DFT results

Q: What does Boltzmann equation in PET-MAD, on a structure that the potential relaxed and DFT didn't give for triclinic Mg$_{4}$Sn$_{3}$O$_{10}$ (P-1) (temperature: 300)?
A: The relative coherence contribution to the lattice thermal conductivity at room temperature (BTE, machine-learned potential) is 9.00 %, the fraction of the scattering of heat-carrying phonons arising from four-phonon (4ph) processes at room temperature in a Boltzmann transport calculation with a machine learning interatomic potential (MLIP) is 2.7 %, the Λ$_{50}$ at room temperature (phonon BTE, MLIP) is 40.8 nm, the κ$_{lat}$ (a axis, 300 K, MLIP-BTE) is 7.77 W m-1 K-1, the lattice thermal conductivity along the b axis at room temperature from the Boltzmann transport equation with a machine-learning potential is 7.22 W m-1 K-1 and the lattice thermal conductivity κ$_{L}$ in the c direction at room temperature from the phonon BTE with a machine learning interatomic potential is 6.69 W m-1 K-1.

Q: What does Boltzmann equation in PET-OMat, on a structure that the potential relaxed and DFT didn't give for MgV2F6 (C2/m) (temperature: 300)?
A: The relative coherence contribution to the lattice thermal conductivity at room temperature (BTE, machine-learned potential) is 2.95 %, the fraction of the scattering of heat-carrying phonons arising from four-phonon (4ph) processes at room temperature in a Boltzmann transport calculation with a machine learning interatomic potential (MLIP) is 9.4 %, the Λ$_{50}$ at room temperature (phonon BTE, MLIP) is 20.0 nm, the κ$_{lat}$ (a axis, 300 K, MLIP-BTE) is 9.40 W m-1 K-1, the lattice thermal conductivity along the b axis at room temperature from the Boltzmann transport equation with a machine-learning potential is 18.91 W m-1 K-1 and the lattice thermal conductivity κ$_{L}$ in the c direction at room temperature from the phonon BTE with a machine learning interatomic potential is 7.11 W m-1 K-1.

Task: estimate the Boltzmann equation in PET-MAD, on a structure that the potential relaxed and DFT didn't result for monoclinic Sn$_{6}$As$_{7}$P (C2) (temperature: 300).
Answer: relative coherence contribution to the lattice thermal conductivity at room temperature (BTE, machine-learned potential) 2.00 %, fraction of the scattering of heat-carrying phonons arising from four-phonon (4ph) processes at room temperature in a Boltzmann transport calculation with a machine learning interatomic potential (MLIP) 11.0 %, Λ$_{50}$ at room temperature (phonon BTE, MLIP) 134.7 nm, κ$_{lat}$ (a axis, 300 K, MLIP-BTE) 7.65 W m-1 K-1, lattice thermal conductivity along the b axis at room temperature from the Boltzmann transport equation with a machine-learning potential 8.10 W m-1 K-1 and lattice thermal conductivity κ$_{L}$ in the c direction at room temperature from the phonon BTE with a machine learning interatomic potential 8.46 W m-1 K-1

Q: What does Boltzmann equation in PET-MAD, on a structure that the potential relaxed and DFT didn't give for trigonal SrCdZnSb$_{2}$ (P3m1) (temperature: 300)?
A: The relative coherence contribution to the lattice thermal conductivity at room temperature (BTE, machine-learned potential) is 8.01 %, the fraction of the scattering of heat-carrying phonons arising from four-phonon (4ph) processes at room temperature in a Boltzmann transport calculation with a machine learning interatomic potential (MLIP) is 9.8 %, the Λ$_{50}$ at room temperature (phonon BTE, MLIP) is 25.5 nm, the κ$_{lat}$ (a axis, 300 K, MLIP-BTE) is 1.75 W m-1 K-1, the lattice thermal conductivity along the b axis at room temperature from the Boltzmann transport equation with a machine-learning potential is 1.75 W m-1 K-1 and the lattice thermal conductivity κ$_{L}$ in the c direction at room temperature from the phonon BTE with a machine learning interatomic potential is 0.88 W m-1 K-1.

Task: estimate the Boltzmann equation in PET-MAD, on a structure that the potential relaxed and DFT didn't result for trigonal KNaNb$_{2}$O$_{4}$ (P-3m1) (temperature: 300).
Answer: relative coherence contribution to the lattice thermal conductivity at room temperature (BTE, machine-learned potential) 0.60 %, fraction of the scattering of heat-carrying phonons arising from four-phonon (4ph) processes at room temperature in a Boltzmann transport calculation with a machine learning interatomic potential (MLIP) 10.0 %, Λ$_{50}$ at room temperature (phonon BTE, MLIP) 35.8 nm, κ$_{lat}$ (a axis, 300 K, MLIP-BTE) 33.70 W m-1 K-1, lattice thermal conductivity along the b axis at room temperature from the Boltzmann transport equation with a machine-learning potential 33.70 W m-1 K-1 and lattice thermal conductivity κ$_{L}$ in the c direction at room temperature from the phonon BTE with a machine learning interatomic potential 6.78 W m-1 K-1

Q: What does Boltzmann equation in PET-MAD, on a structure that the potential relaxed and DFT didn't give for cubic HgCd$_{3}$Se$_{4}$ (P-43m) (temperature: 300)?
A: The relative coherence contribution to the lattice thermal conductivity at room temperature (BTE, machine-learned potential) is 9.15 %, the fraction of the scattering of heat-carrying phonons arising from four-phonon (4ph) processes at room temperature in a Boltzmann transport calculation with a machine learning interatomic potential (MLIP) is 43.0 %, the Λ$_{50}$ at room temperature (phonon BTE, MLIP) is 8.9 nm, the κ$_{lat}$ (a axis, 300 K, MLIP-BTE) is 1.06 W m-1 K-1, the lattice thermal conductivity along the b axis at room temperature from the Boltzmann transport equation with a machine-learning potential is 1.06 W m-1 K-1 and the lattice thermal conductivity κ$_{L}$ in the c direction at room temperature from the phonon BTE with a machine learning interatomic potential is 1.06 W m-1 K-1.

Q: What does Boltzmann equation in PET-MAD, on a structure that the potential relaxed and DFT didn't give for BiAuS2 (C2/m) (temperature: 300)?
A: The relative coherence contribution to the lattice thermal conductivity at room temperature (BTE, machine-learned potential) is 21.00 %, the fraction of the scattering of heat-carrying phonons arising from four-phonon (4ph) processes at room temperature in a Boltzmann transport calculation with a machine learning interatomic potential (MLIP) is 13.0 %, the Λ$_{50}$ at room temperature (phonon BTE, MLIP) is 4.6 nm, the κ$_{lat}$ (a axis, 300 K, MLIP-BTE) is 0.56 W m-1 K-1, the lattice thermal conductivity along the b axis at room temperature from the Boltzmann transport equation with a machine-learning potential is 1.04 W m-1 K-1 and the lattice thermal conductivity κ$_{L}$ in the c direction at room temperature from the phonon BTE with a machine learning interatomic potential is 0.64 W m-1 K-1.

Task: estimate the Boltzmann equation in PET-MAD, on a structure that the potential relaxed and DFT didn't result for monoclinic Ag$_{3}$Cu$_{8}$AuO$_{6}$ (C2/m) (temperature: 300).
Answer: relative coherence contribution to the lattice thermal conductivity at room temperature (BTE, machine-learned potential) 19.38 %, fraction of the scattering of heat-carrying phonons arising from four-phonon (4ph) processes at room temperature in a Boltzmann transport calculation with a machine learning interatomic potential (MLIP) 19.9 %, Λ$_{50}$ at room temperature (phonon BTE, MLIP) 4.0 nm, κ$_{lat}$ (a axis, 300 K, MLIP-BTE) 1.67 W m-1 K-1, lattice thermal conductivity along the b axis at room temperature from the Boltzmann transport equation with a machine-learning potential 1.73 W m-1 K-1 and lattice thermal conductivity κ$_{L}$ in the c direction at room temperature from the phonon BTE with a machine learning interatomic potential 1.50 W m-1 K-1

Q: What does Boltzmann equation in PET-MAD, on a structure that the potential relaxed and DFT didn't give for tetragonal lithium yttrium tetrafluoride (I4$_{1}$/a) (temperature: 300, grain: 20)?
A: The relative coherence contribution to the lattice thermal conductivity at room temperature (BTE, machine-learned potential) is 10.00 %, the fraction of the scattering of heat-carrying phonons arising from four-phonon (4ph) processes at room temperature in a Boltzmann transport calculation with a machine learning interatomic potential (MLIP) is 7.0 %, the Λ$_{50}$ at room temperature (phonon BTE, MLIP) is 23.5 nm, the κ$_{lat}$ (a axis, 300 K, MLIP-BTE) is 4.92 W m-1 K-1, the lattice thermal conductivity along the b axis at room temperature from the Boltzmann transport equation with a machine-learning potential is 4.92 W m-1 K-1 and the lattice thermal conductivity κ$_{L}$ in the c direction at room temperature from the phonon BTE with a machine learning interatomic potential is 6.30 W m-1 K-1.
Measurements on it find a thermal conductivity of 5.3 W/(m K) (in the basal plane, 300 K) and a thermal conductivity of 7.2 W/(m K) (along c, 300 K).

Task: estimate the Boltzmann equation in PET-MAD, on a structure that the potential relaxed and DFT didn't result for trigonal Hf$_{2}$N$_{2}$S (P-3m1) (temperature: 300).
Answer: relative coherence contribution to the lattice thermal conductivity at room temperature (BTE, machine-learned potential) 0.79 %, fraction of the scattering of heat-carrying phonons arising from four-phonon (4ph) processes at room temperature in a Boltzmann transport calculation with a machine learning interatomic potential (MLIP) 3.9 %, Λ$_{50}$ at room temperature (phonon BTE, MLIP) 30.0 nm, κ$_{lat}$ (a axis, 300 K, MLIP-BTE) 14.06 W m-1 K-1, lattice thermal conductivity along the b axis at room temperature from the Boltzmann transport equation with a machine-learning potential 14.06 W m-1 K-1 and lattice thermal conductivity κ$_{L}$ in the c direction at room temperature from the phonon BTE with a machine learning interatomic potential 8.02 W m-1 K-1

Q: What does Boltzmann equation in PET-MAD, on a structure that the potential relaxed and DFT didn't give for trigonal BaCu$_{2}$SiTe$_{4}$ (P3$_{1}$21) (temperature: 300)?
A: The relative coherence contribution to the lattice thermal conductivity at room temperature (BTE, machine-learned potential) is 13.99 %, the fraction of the scattering of heat-carrying phonons arising from four-phonon (4ph) processes at room temperature in a Boltzmann transport calculation with a machine learning interatomic potential (MLIP) is 7.0 %, the Λ$_{50}$ at room temperature (phonon BTE, MLIP) is 37.9 nm, the κ$_{lat}$ (a axis, 300 K, MLIP-BTE) is 1.08 W m-1 K-1, the lattice thermal conductivity along the b axis at room temperature from the Boltzmann transport equation with a machine-learning potential is 1.08 W m-1 K-1 and the lattice thermal conductivity κ$_{L}$ in the c direction at room temperature from the phonon BTE with a machine learning interatomic potential is 1.17 W m-1 K-1.

Task: estimate the Boltzmann equation in PET-MAD, on a structure that the potential relaxed and DFT didn't result for monoclinic PbCu$_{2}$O$_{2}$ (C2/c) (temperature: 300).
Answer: relative coherence contribution to the lattice thermal conductivity at room temperature (BTE, machine-learned potential) 5.01 %, fraction of the scattering of heat-carrying phonons arising from four-phonon (4ph) processes at room temperature in a Boltzmann transport calculation with a machine learning interatomic potential (MLIP) 17.1 %, Λ$_{50}$ at room temperature (phonon BTE, MLIP) 19.9 nm, κ$_{lat}$ (a axis, 300 K, MLIP-BTE) 3.61 W m-1 K-1, lattice thermal conductivity along the b axis at room temperature from the Boltzmann transport equation with a machine-learning potential 2.87 W m-1 K-1 and lattice thermal conductivity κ$_{L}$ in the c direction at room temperature from the phonon BTE with a machine learning interatomic potential 3.39 W m-1 K-1